Computed values

Compound  Space group  Case  experimental value  Functional  Remark  Result
MgZn6Te7  R3m  gallium substitutional on zinc (site 5 of 6), 1 in 18  -  HSE  -  theoretical widest DOS gap near the Fermi level EF 1.612 eV; theoretical energy of the lowest unoccupied state relative to the highest occupied state 0.000 eV
Pt3Se4Te2  Cm  sheet, 1 layer  -  LDA  doubtful  ionization potential (IP) 5.24 eV
IrCu(100) surface  C2/m  17.1 Å film  -  r²SCAN+SOC  -  DOS within ~0.2 eV of EF 1.067 states/eV per atom
Mg3CdZn2S6  R3m  neutral zinc vacancy (site 1 of 2), 48-atom cell  -  HSE  -  theoretical widest DOS gap near the Fermi level EF 2.242 eV; theoretical energy of the lowest unoccupied state relative to the highest occupied state 0.396 eV; net magnetic moment of the simulation cell (spin only) 2 μ_B; largest single-site spin moment (m_max) 0.384 μ_B
half-Heusler LiGaSi(110) surface  -  22.6 Å film  -  HISS  -  theoretical energy gap 0.21 eV
BiIn3Te6  -  nanosheet  -  GGA-PBEsol  -  E_vac − EF 4.36 eV
L12 CoPt3(111) surface  -  8.8 Å film  -  HSE  doubtful: it includes the strain energy of another functional's geometry  surface energy γ 1.69 J m-2
HfNb2Sb  Cmcm  (001) surface, 3.6 Å film  -  HISS  -  DOS within ~0.2 eV of EF 0.854 states/eV per atom
SrRuO3  R-3c  neutral oxygen vacancy, 30-atom cell, from the pure elements  -  MACE-MPA-0 (machine-learned potential)  -  formation energy 3.47 eV
SrIr2B2  Fddd  -  a = 6.027, b = 9.404, c = 10.723 Å (diffraction, on the paper's own axes)  r²SCAN  -  length of lattice vector a 6.064 angstrom; cell length b 9.417 angstrom; unit-cell parameter c 10.71 angstrom
TaNb2Rh3  P4/mmm  neutral tantalum on the niobium site, 24-atom cell, from the pure elements  -  HSE  doubtful: it includes the strain energy of another functional's geometry  formation energy -0.12 eV
Gd2Pd2In  P4/mbm  -  -  PBEsol+SOC  -  DOS within ~0.2 eV of EF 0.710 states/eV per atom; largest single-site spin moment (m_max) 6.765 μ_B; largest absolute orbital contribution to an atom's magnetic moment 0.049 μ_B
LaTiAlGe2  I-4m2  -  -  r²SCAN  -  length of lattice vector a 4.109 angstrom; unit-cell parameter c 12.03 angstrom
Ca2AsH  Cmcm  lead substitutional on calcium (12-fold site), 1 in 16  -  HSE  doubtful: it includes the strain energy of another functional's geometry  energy of substitution 2.78 eV
Rh4PdPt3O8  R-3m  -  -  MACE-MPA-0 (machine-learned potential)  -  Debye temperature derived from elastic moduli 286.8 K
CaBiS2Br  C2/m  -  -  GGA-PBEsol  -  heat of formation -1.30 eV/atom
In8Se7S  P3m1  neutral indium vacancy (site 2 of 8), 48-atom cell  -  HISS  -  theoretical widest DOS gap near the Fermi level EF 0.343 eV; theoretical energy of the lowest unoccupied state relative to the highest occupied state 0.000 eV
Ag2Cu2Pd  Amm2  -  -  EAM (force field)  -  B0 128 GPa
Heusler FeCo2Ge  Fm-3m  lead substitutional on iron, 1 in 8  -  GGA-PBEsol  -  energy of substitution 3.16 eV
corundum-type In2O3  -  -  optical gap 3.7 eV (corundum (α))  HSE  -  theoretical energy gap 2.76 eV
Heusler MnCo2Si  Fm-3m  Zn substituting for Co, 1 in 16  -  r²SCAN  -  DOS within ~0.4 eV of EF 0.357 states/eV per atom; spin polarization near the Fermi level 45.67 %; largest single-site spin moment (m_max) 3.222 μ_B
Zr2TiZn3  -  (101)-oriented film, about 12 Å thick ({310} on the underlying cubic axes), with Mg for the outermost Zn  -  GGA-PBEsol  doubtful: the cells may be in different spin or electronic states, so their differences needn't come from the stated change  net magnetization 0.11 Bohr magnetons per atom
VPO5  -  neutral V-on-P antisite in a sheet, 28-atom cell  -  HSE12s  -  EA 5.52 eV
Ru2TaNbC3  P-1  -  -  HSE  -  cell volume per atom 11.6 Å³/atom